DFT results

Compound, Symmetry, Case, lab value, Functional, Volume [Å³/atom]
TaMnSi, P-62m, no spin, -, GGA-PBE, 14
Na2PtH6, Fm-3m, -, -, r²SCAN, 11
ordered CoI0.75Br2.25, R32, -, -, r²SCAN, 33
beta-KBiP2Se6, -, -, volume 27.13 Å³/atom (diffraction), r2SCAN+rVV10, 27
lanthanum sulfide iodide (LaSI), R-3m, -, -, r²SCAN, 37
B27 iron monoboride, -, -, "volume 8.23 Å³/atom (300 K, diffraction)", r²SCAN, 8
BaSr2Hf2O7, I4/mmm, -, -, GGA-PBE, 15
gallium phosphate (GaPO4), Cc, -, "GaPO4 (P3121): volume 12.74 Å³/atom (293 K, diffraction)", r2SCAN0, 15
CdGa2Te2Se2, C2, -, -, r²SCAN, 29
silver hydrosulfide (AgSH), Aem2, -, -, r²SCAN, 19
Na3H2(BH4), Cmc2_1, -, -, r²SCAN, 13
LaBr2F, P6_3/mmc, -, -, r2SCAN+rVV10, 27
potassium hexachlorotechnetate (K2TcCl6), Fm-3m, -, -, r2SCAN+rVV10, 25
bismuth oxide (Bi2O3), Pbcn, -, Bi2O3 (P-421c): volume 16.88 Å³/atom (diffraction), GGA-PBEsol, 17
KCrVO6, P-1, -, -, GGA-PBEsol, 14
Rb2LiCoF6, P-3m1, -, -, r2SCAN+U, 15